K2Ge3As3 (Pnnm): calculated and measured properties

### Volume
| source | value | notes |
|---|---|---|
| measured | 27.01 Å³/atom | 100 K, diffraction |
| r2SCAN+rVV10 | 27.03 Å³/atom | calculated |